First-principles data

Formula & Symmetry & Case & experiment & Theory & Remark & Result \\
\hline
tetragonal intermetallic TiGa (001) & I41/amd & thickness t = 19.2 Å & - & DFT-PBEsol & - & vacuum work function 3.73 eV \\
monoclinic intermetallic PtNi2Cu3 & Cm & - & - & DFT-PBEsol & - & lattice parameter along the a axis 10.82 Å; b 2.604 Å; unit-cell parameter c 5.128 Å; density 11.90 g/cc; mean nearest-neighbor separation 2.484 Å; β (conventional cell) 103.7 degrees \\
monoclinic CoAsO4 & C2/m & two-dimensional (2D) nanosheet, 2L & - & rVV10 & - & electron band mass 0.84 mₑ \\
monoclinic Hf3VSe6Te2 & Pm & two-dimensional (2D) nanosheet, 1L nanosheet & - & DFT-r2SCAN & - & density of states within about 0.2 eV of the Fermi energy 0.268 states/eV per atom; spin polarization near EF 60.95 %; largest local magnetic moment (spin contribution) 1.618 μ_B \\
tetragonal Ta2NbO6 (tantalum niobium oxide) & P42/mnm & (101) face, thickness t = 8.6 Å & - & r2SCAN+D3(BJ) & - & surface energy γ 2.07 J/m2 \\
rutile GeO2 & P42/mnm & - & band gap 4.68 eV (rutile) & DFT-HSE06 & - & calculated width of the largest electronic gap close to EF 3.742 eV; calculated HOMO-LUMO energy gap ΔEHL 3.742 eV \\
FeNiZn2 & P4/mmm & (110) surface, 7.4 Å film & - & r2SCAN+rVV10 & - & calculated Eg 0.00 eV \\
SrGeF & R-3m & (11-20) surface, 8.1 Å film & - & DFT-HSE06 & - & calculated direct gap Eg,dir 0.791 eV \\
monoclinic Cu3AgAu4O8 (copper silver gold oxide) & Pm & - & - & rev-vdW-DF2 & - & density 9.172 g/cc; mean nearest-neighbor separation 1.956 Å; lattice parameter along the a axis 5.917 Å; b 3.024 Å; unit-cell parameter c 12.47 Å; β (conventional cell) 99.87 degrees \\
hexagonal intermetallic ZrAgAl (11-20) & P63/mmc & thickness t = 9.1 Å & - & DFT-HSE06 & doubtful: it includes the strain energy of another functional's geometry & surface energy γ 1.60 J/m2 \\
tetragonal Ba2Nb5O9 (barium niobium oxide) & P4/mmm & In(Nb) center (5-fold site), 1 out of 10 & - & DFT-PBEsol & - & substitution energy 3.01 eV \\
tetragonal intermetallic PdNi7 & P4/mmm & Pt(Ni) center (site 3 of 4), x_Pt = 3.57% & - & DFT-PBEsol & - & lattice parameter along the a axis 2.527 Å; unit-cell parameter c 13.95 Å; average nearest-neighbor distance at the 12-coordinate dopant site 2.522 Å; relative change in mean atomic volume 1.506 % \\
rhombohedral tantalum disulfide (TaS2) & R-3m & Bi(Ta) center, 1 out of 8 & - & rVV10 & - & lattice parameter along the a axis 3.521 Å; unit-cell parameter c 35.59 Å; average nearest-neighbor distance at the 6-coordinate dopant site 2.692 Å; relative change in mean atomic volume 5.198 % \\
monoclinic NbSnPt2S8 (niobium tin platinum sulfide) & C2/m & Sn(Pt)⁰ center, 24 atoms per supercell & - & DFT-HSE06 & doubtful: the cells may differ in a second way, such as a distortion that only some of them made, so their differences needn't come from the stated change & density of states within about 0.4 eV of the Fermi energy 0.160 states/eV per atom \\
hexagonal SrAuAs (strontium gold arsenide) & P-6m2 & Zn(Au) center (site 2 of 2), 1 out of 12 & - & DFT-r2SCAN & - & density of states within about 0.4 eV of the Fermi energy 0.190 states/eV per atom \\
rhombohedral SrIn2SnO6 (strontium indium tin oxide) & R-3 & - & - & DFT-PBEsol & doubtful & directional harmonic mean hole mass ⟨1/mh*⟩⁻¹ 2.248 mₑ \\
monoclinic intermetallic Co2Pt5Ni3 & C2/m & - & - & DFT-PBEsol & - & isotropic aggregate VP 4.990 km s⁻¹; S-wave velocity of the polycrystalline material 2.654 km s⁻¹; θD from the mean sound velocity 376.4 K \\
hexagonal intermetallic La3RhNi2Sn3 & P-62m & - & - & SevenNet-0 (machine-learned potential) & - & heat of formation -0.72 eV atom⁻¹ \\
Mg3CdTe4 & P-4m2 & - & Mg3CdTe4 (alloy, F-43m): band gap 2.8 eV (film) & B1WC & - & calculated width of the largest electronic gap close to EF 2.694 eV; calculated HOMO-LUMO energy gap ΔEHL 2.694 eV \\
tetragonal GdSnO (gadolinium tin oxide) & P4/nmm & - & - & DFT-PBEsol & - & spin polarization near EF -7.08 %; largest local magnetic moment (spin contribution) 6.828 μ_B \\
Hf3Zr2Nb2N7 & R3m & - & - & DFT-r2SCAN & - & density of states within about 0.4 eV of the Fermi energy 0.335 states/eV per atom \\
trigonal ordered Mg0.875Zn0.125 & P3m1 & - & - & DFT-PBEsol & - & density of states within about 0.4 eV of the Fermi energy 0.362 states/eV per atom \\
rhombohedral PtAgBi2O6 (platinum silver bismuth oxide) & R3 & N(i)⁰ center, 30 atoms per supercell & - & DFT (LDA) & - & density of states within about 0.4 eV of the Fermi energy 0.320 states/eV per atom \\
orthorhombic ZrIrSi (zirconium iridium silicide) & Pnma & (100) face, thickness t = 13.0 Å & - & DFT-PBEsol & - & density of states within about 0.2 eV of the Fermi energy 0.668 states/eV per atom \\